DFT results

orthorhombic ScPt2Ni (Cmmm, No. 65) | r2SCAN+rVV10 | cell volume per atom: 14.6 Å³/atom
α-Zn2V2O7 (C2/c), -1% uniaxial strain along [001] | r2SCAN+rVV10 | cell volume per atom: 12.8 Å³/atom [experiment: unstrained Zn2V2O7 (C2/m): volume = 12.71 Å³/atom (diffraction)]
cubic CsCdCl3 (Pm-3m), +4.5% biaxial strain in the (001) plane | BLYP | cell volume per atom: 34.0 Å³/atom [experiment: unstrained CsCdCl3 (Pm-3m): volume = 28.12 Å³/atom (diffraction)]
Ni2In-type calcium hydride (P6_3/mmc, No. 194), started as Cmcm | PBEsol+D3 | cell volume per atom: 10.4 Å³/atom [experiment: CaH2 (Pnma): volume = 11.98 Å³/atom (diffraction)]
YZrSb2 (R-3m) | optB88-vdW | cell volume per atom: 27.5 Å³/atom
CaSnO3 (R-3), +1% biaxial strain in the (0001) plane | r²SCAN | cell volume per atom: 13.5 Å³/atom [experiment: unstrained CaSnO3 (R-3): volume = 13.29 Å³/atom (diffraction)]
rhombohedral LaYO2 (R-3m, No. 166), at 4.5 GPa | r²SCAN | cell volume per atom: 20.0 Å³/atom
NaCdP (F-43m) | LDA | cell volume per atom: 20.3 Å³/atom
trigonal PbGe6Si (P3m1, No. 156) | r²SCAN | cell volume per atom: 24.5 Å³/atom
orthorhombic Sc4As3Te (Cmmm, No. 65) | LDA | cell volume per atom: 20.4 Å³/atom
cubic Mn3Al (Fm-3m, No. 225) | r²SCAN (remark: not the ground state; doubtful) | cell volume per atom: 13.2 Å³/atom
tetragonal Pd2InGa (P4/mmm, No. 123) | GGA-PBEsol | cell volume per atom: 15.8 Å³/atom
monoclinic Ba2SrPbTeS3 (Pm, No. 6) | vdW-DF-cx | cell volume per atom: 31.8 Å³/atom
LiNbO3 (P4mm) | PET-OMAD-S (machine-learned potential) | cell volume per atom: 12.5 Å³/atom [experiment: LiNbO3 (R3c): volume = 10.62 Å³/atom (293 K, diffraction)]
cubic Be4IrIn (F-43m, No. 216) | r²SCAN | cell volume per atom: 10.7 Å³/atom
trigonal Li2Ta2SeS3 (P3m1, No. 156), -1.5% uniaxial strain along [1-100] | r²SCAN | cell volume per atom: 16.1 Å³/atom
monoclinic BaMgB2O5 (C2, No. 5), -1% biaxial strain in the (100) plane | r²SCAN | cell volume per atom: 13.0 Å³/atom
monoclinic Ca4TeSI2 (P2/m, No. 10) | HSE | cell volume per atom: 30.3 Å³/atom
cubic Ru2Si (Fm-3m, No. 225) | GGA-PBEsol | cell volume per atom: 14.4 Å³/atom
MgCd4O5 (I4/m) | HSE | cell volume per atom: 12.4 Å³/atom
orthorhombic KNO3 (potassium nitrate) (Pmmn, No. 59) | HSE | cell volume per atom: 14.5 Å³/atom [experiment: KNO3 (R3m): volume = 15.53 Å³/atom (298 K, diffraction)]
monoclinic gallium oxide, -1% biaxial strain in the (001) plane | GGA-PBEsol | cell volume per atom: 10.4 Å³/atom [experiment: unstrained Ga2O3 (C2/m): volume = 10.44 Å³/atom (273 K, diffraction)]
trigonal Li2ZrF6 (lithium hexafluorozirconate) (P-31m, No. 162) | PET-MAD-S 1.6+D3(BJ) (machine-learned potential) | cell volume per atom: 10.8 Å³/atom [experiment: volume = 11.12 Å³/atom (diffraction)]
hexagonal YOs (P6_3/mmc, No. 194) | r2SCAN+D3(BJ) | cell volume per atom: 23.2 Å³/atom
monoclinic Gd4O4SeS (C2/m, No. 12) | r²SCAN | cell volume per atom: 17.6 Å³/atom
monoclinic RaN2 (C2/c, No. 15) | GGA-PBEsol | cell volume per atom: 19.4 Å³/atom
orthorhombic CaTe (calcium telluride) (Pmmn, No. 59) | PET-OMat-S (machine-learned potential) | cell volume per atom: 48.4 Å³/atom [experiment: CaTe (Fm-3m): volume = 31.93 Å³/atom (diffraction)]
hexagonal CoAl2Si (P6_3/mmc, No. 194) | HSE | cell volume per atom: 13.0 Å³/atom
Ga2AsSb (P3m1), at 4 GPa | r2SCAN+rVV10 | cell volume per atom: 24.1 Å³/atom
monoclinic Ag3TiF7 (Cm, No. 8) | LDA | cell volume per atom: 12.3 Å³/atom
trigonal Cd3HgSTe3 (P3m1, No. 156), -0.5% uniaxial strain along [11-20] | r2SCAN+D4+SOC | cell volume per atom: 32.2 Å³/atom
SrMg4S2O3 (Cm) | MACE-MPA-0 (machine-learned potential) | cell volume per atom: 15.9 Å³/atom